Simulation summary

Calculations on Ag3Au3In2 [C2] (+1% biaxial strain in the (001) plane) with r2SCAN yield a V/N of 18.5 A^3/atom.

Calculations on Mo2Ni2W [I4mm] (-2.4% uniaxial strain along [001]) with TASK yield an average DOS within approximately ±0.2 eV of the Fermi level of 0.294 states/eV per atom.

Calculations on NbVMo4 [P21/m] (-1.2% biaxial strain in the (001) plane) with r2SCAN yield a lattice parameter a of 2.700 Å, a b lattice parameter of 4.384 Å, a c of 15.60 Å, a theoretical density of 9.491 g/cm3, an average nearest-neighbour interatomic distance of 2.676 Å and a minimum first-shell distance around Nb of 2.700 Å.

With r2SCAN, we obtain for As2GaIn5Sb4 [Cm] (+1% biaxial strain in the (010) plane) a total energy per atom referenced to zero strain of 1.862 meV/atom and a mean in-plane normal stress in the tension-positive convention of 0.967 GPa.

With PET-OMat-S (machine-learned potential), we obtain for FeHf3Ir2 [P4/mmm] (-2.4% biaxial strain in the (001) plane) a V/N of 17.0 A^3/atom.

With PET-OMat-S (machine-learned potential), we obtain for Al5FeTi4 [P4/mmm] (remark: without LO-TO splitting) a maximum zone-center phonon frequency (no LO-TO splitting) of 335 cm^-1.

Calculations on OSe2TeY [P4/nmm] with mBEEF (remark: doubtful: it includes the strain energy of another functional's geometry) yield a formation energy per atom of -1.66 eV per atom.

Calculations on Al4As4GaSb [Imm2] (-0.75% biaxial strain in the (001) plane) with LC-ωPBE (remark: doubtful: the k-mesh, or the interpolation on it, may be too coarse) yield a computed minimum direct band gap of 7.376 eV.

Calculations on Ni2Si2TiW [P21/m] (at 5 GPa) with PBEsol yield a computed VBM–CBM gap of 0.00 eV.

Calculations on AgPt6Zr [P4/mmm] (-1.2% biaxial strain in the (001) plane) with r2SCAN yield a computed VBM–CBM gap of 0.00 eV.

With HSE06, we obtain for AuSbSn [C2] an average DOS within approximately ±0.2 eV of the Fermi level of 0.034 states/eV per atom.

Calculations on Hf2Ti2NbN5 [R-3m] with r2SCAN+SOC yield a formation energy per atom of -1.75 eV per atom.

With r2SCAN+D3(BJ), we obtain for GaInS3 [Cmc21] (-1% uniaxial strain along [001]) a V/N of 22.1 A^3/atom.

With GAM, we obtain for CsI5Zn2 [C2] a m_e* of 0.36 m₀.

Calculations on AlIrLu [P-62m] (-3.6% biaxial strain in the (0001) plane) with HSE06 yield an average DOS within approximately ±0.2 eV of the Fermi level of 0.581 states/eV per atom and a mean in-plane normal stress in the tension-positive convention of -2.002 GPa.

Calculations on SnPb7Se4Te4 [Pm] with LDA yield a computed VBM–CBM gap of 0.33 eV.

With LDA, we obtain for BFe4U [P6/mmm] (remark: doubtful: it includes the strain energy of another functional's geometry) a formation energy per atom of -0.25 eV per atom.

Calculations on NpCuPO [P4/nmm] (+0.8% uniaxial strain along [001]) with r2SCAN yield a V/N of 14.8 A^3/atom. Measurements on unstrained NpCuPO (P4/nmm) find a volume of 14.57 Å³/atom (100 K, diffraction).

Calculations on C9H11NO3 [P1] with GW (G0W0 from r2SCAN) yield a computed VBM–CBM gap of 6.04 eV.

Calculations on CuO6PbPt2 [Cmmm] (on the lattice of PbPdPt2O6) with LAK yield an average DOS within approximately ±0.2 eV of the Fermi level of 0.616 states/eV per atom and a maximum local spin moment of 0.000 μB.

With GFN1-xTB (tight binding), we obtain for C5Si6Sn [P3m1] (at 1.5 GPa) a V/N of 13.4 A^3/atom.

Calculations on AlAuMg3PtY3 [P-6] with r2SCAN yield a V/N of 22.5 A^3/atom.

Calculations on bismuth ferrite [P4mm] (+3% uniaxial strain along [100], other dimensions held) with r2SCAN+rVV10 yield an average nearest-neighbour interatomic distance of 1.990 Å, a minimum first-shell distance around Fe of 1.829 Å and a longest center-to-vertex distance in the Fe coordination polyhedron of 2.015 Å.

With r2SCAN, we obtain for Mg2TlSbN4 [Pmn21] (on the lattice of Mg2InSbN4) a computed VBM–CBM gap of 1.13 eV.